DFT results

Formula & Symmetry & Case & Functional & Remark & Result & measured \\
\hline
GaAl₂N₃ & Cm, monoclinic & neutral interstitial H atom (Hᵢ), supercell size: 24 atoms & GGA-PBE & - & net spin moment of the cell 0.954 μB; largest spin moment on one atom 0.231 μB & - \\
VCrMo2N4 & P-3m1 & (11-20) surface, 7.0 Å film & GGA-PBE & doubtful & surface energy 2.27 J/m2 & - \\
MnFeSSe & Pmm2 & sheet, 2 layers & LDA & doubtful: the cells may be in different spin or electronic states, so their differences needn't come from the stated change & density of states within about 0.2 eV of the Fermi level 0.742 states/eV per atom; spin polarisation near the Fermi level 60.16 %; largest spin moment on one atom 2.855 μB & - \\
In₃Al₂PAs₄ & Cm, monoclinic & (010) facet, 6.3 Å thick layer & HSE03 & - & calculated band gap 0.99 eV & - \\
zinc metasilicate (ZnSiO₃) & C2/m, monoclinic & (100) facet, 11.8 Å thick layer & LDA & - & surface energy 2.14 J/m2 & - \\
Cs & - & (110) film, about 8 Å thick, with Rb for the outermost Cs & GGA-PBEsol & - & work function 2.26 eV & - \\
diamond cubic silicon & Fd3̄m, cubic & (001) facet, 12.3 Å layer with hydrogen surface passivation & LDA & - & ionization potential 5.06 eV & - \\
Nb2O5 & Pbam & Sn substituting for Nb, 1 in 8 & GGA-PBEsol & doubtful: the cell isn't fully relaxed & substitution energy 6.11 eV & - \\
magnesium germanium nitride (MgGeN₂) & P3m1, trigonal & (112̄0) facet, 9.6 Å thick layer & PBE+D3(BJ) & - & calculated smallest direct gap 0.819 eV & MgGeN2 (Pna21): band gap = 4.28 eV (film, optical transmittance) \\
TaNb₂Al₉ & Immm, orthorhombic & (001) facet, 17.2 Å thick layer & r²SCAN & - & surface energy 2.13 J/m2 & - \\
palladium sulfide (PdS) & P4₂/mmc, tetragonal & - & GGA-PBEsol & - & shear modulus (Hill average) 20.14 GPa; Young's modulus (Hill average) 57.11 GPa; elastic constant C11 156.4 GPa; elastic constant C12 56.68 GPa; elastic constant C13 113.7 GPa; elastic constant C33 249.4 GPa & - \\
CuPt-ordered GaAlAs2 & R3m & neutral As vacancy (next to 1 Al and 3 Ga), 28-atom cell, from the pure elements & LDA & doubtful: it includes the strain energy of another functional's geometry & formation energy 3.79 eV & - \\
HfZrTi₆O₁₆ & P1, triclinic & - & revTPSS & doubtful: it includes the strain energy of another functional's geometry & energy of mixing from HfTi3O8 and ZrTi3O8 in the Cm structure 0.021 meV/atom & - \\
antimony(III) telluride (Sb₂Te₃) & Pnma, orthorhombic & - & PBE+D3(BJ) & - & volume 31.6 Å³/atom & Sb2Te3 (R-3m): volume = 31.97 Å³/atom (302 K, diffraction) \\
Hf₂ZrCN₂ & P3̄m1, trigonal & (101̄0) facet, 8.4 Å thick layer & GGA-PBEsol & - & density of states within about 0.2 eV of the Fermi level 0.327 states/eV per atom & - \\
GeSb₂Se₂Te₂ & R3m, rhombohedral & 2D slab, 1L nanosheet & LDA & doubtful & ionization potential 5.27 eV & - \\
Mg₂SnGeO₆ & R3, rhombohedral & neutral Mg monovacancy (V_Mg) (site 1 of 2), 40 atoms per supercell, pure elements as reference & GGA-PBE & - & formation energy 8.52 eV & - \\
Si3C2Ge & Imm2 & (100) surface, 4.7 Å film & GGA-PBE & - & density of states within about 0.2 eV of the Fermi level 0.554 states/eV per atom & - \\
BaHfCCl & R3m, rhombohedral & (112̄0) facet, 7.1 Å thick layer & GGA-PBE & doubtful: the gap is so narrow that the bands may be crossed or inverted & calculated smallest direct gap 0.158 eV & - \\
InAlN₂ & I4̄2d, tetragonal & (110) facet, 5.0 Å thick layer & PET-OMAD-S (machine-learned potential) & - & surface energy 1.90 J/m2 & - \\
SiO2 & P1 & neutral O vacancy (site 6 of 8), 24-atom cell & GGA-PBEsol & - & mean outward shift of the defect site's first shell of neighbours -0.187 Å; largest shift of a host atom 0.294 Å & - \\
Sc₃Y₂AlN₆ & C2, monoclinic & - & r²SCAN & - & volume 12.1 Å³/atom & - \\
indium monotelluride (InTe) & - & 2D slab & PBE0@PBE & - & calculated widest gap near the Fermi level 2.977 eV; calculated gap between filled and empty levels 2.977 eV & - \\
HfSnS₄ & I4₁/a, tetragonal & (110) facet, 8.8 Å thick layer & GGA-PBE & - & ionization potential 6.00 eV & - \\
Al5P2As3 & R3m & - & GGA-PBE & - & calculated band gap 1.40 eV & - \\
Lu₂Zn₁₇ & R3̄m, rhombohedral & - & LDA & doubtful: it includes the strain energy of another functional's geometry & formation energy -0.21 eV/atom & - \\
ScGa₄Al₃N₈ & Pm, monoclinic & neutral N monovacancy (V_N) (site 1 of 8), 32 atoms per supercell, pure elements as reference & MACE-MPA-0 (machine-learned potential) & - & formation energy 2.80 eV & - \\
Sr₂ZnP₂ & C2/c, monoclinic & - & GGA-PBE & - & lattice constant a 9.008 Å; lattice constant b 12.52 Å; lattice constant c 6.225 Å & - \\
orthorhombic calcium zirconate & - & (100) facet, 8.7 Å thick layer & LDA & - & ionization potential 6.12 eV & - \\
W₂MoN₃ & P3m1, trigonal & In substitutional on Mo (In_Mo) (site 2 of 2), substituted fraction x = 1/8 & SevenNet-0 (machine-learned potential) & - & substitution energy 1.45 eV & - \\
cubic indium nitride & - & (110) facet, 8.8 Å thick layer & r²SCAN & - & mean distance to the nearest neighbour 2.121 Å; distance between the film's outermost nuclei 7.158 Å; shortest distance between two atoms 2.063 Å & - \\
Hf₂S₃Se & P3m1, trigonal & neutral Se monovacancy (V_Se), 24 atoms per supercell, pure elements as reference & MACE-MPA-0+D3(BJ) (machine-learned potential) & - & formation energy 3.11 eV & - \\